First-principles data

Within r²SCAN, LiTiON (space group Imma) is found to have a V/N of 9.2 Å^3/atom.
cubic NbC was studied in r²SCAN, where its V/N equals 11.2 Å^3/atom. Measurements on NbC (Fm-3m) find a volume of 11.16 Å³/atom (diffraction).
Within PBE, RhSi₅C₄ (space group P4̄m2) is found to have a V/N of 11.2 Å^3/atom.
BaFeO₄ (space group Pnma) was studied in r²SCAN, where its V/N equals 15.2 Å^3/atom. As measured, it has a volume of 15.08 Å³/atom (diffraction).
Within r²SCAN, W3ReB4 (space group Imm2) (no spin) is found to have a V/N of 10.2 Å^3/atom.
Within r²SCAN+rVV10, Sb2Se2S (space group Pnma) is found to have a V/N of 27.0 Å^3/atom.
Within r²SCAN+rVV10, TaBr₂F₂ (space group P2₁/c) is found to have a V/N of 22.3 Å^3/atom.
KCd(NO₂)₃ (space group R3) was studied in r²SCAN, where its V/N equals 13.7 Å^3/atom. In experiments on KCd(NO2)3 (R3), the volume is 13.80 Å³/atom (diffraction).
Within r²SCAN, NiZr₂NbTe₆ (space group P1̄) is found to have a V/N of 29.4 Å^3/atom.
U₂Pt₂In (space group P4/mbm) (without spin polarization) was studied in r²SCAN, where its V/N equals 21.5 Å^3/atom.
Within r²SCAN+U, Mn₂(CO₃)(SeO₃) (space group Pmc2₁) is found to have a V/N of 11.6 Å^3/atom.
AgHgSCl (space group P2₁/m) was studied in r²SCAN, where its V/N equals 26.6 Å^3/atom.
Within r²SCAN, La₃Rh₁₀Ge₅ (space group P6̄2m) (without spin polarization) is found to have a V/N of 17.5 Å^3/atom.
CsTaS3 (space group P63mc) was studied in PBE, where its V/N equals 29.9 Å^3/atom.
CsAgBr₃ (space group Cmc2₁) was studied in r²SCAN, where its V/N equals 33.3 Å^3/atom.
InIrS₃ (space group P2₁/c) was studied in r²SCAN, where its V/N equals 18.6 Å^3/atom.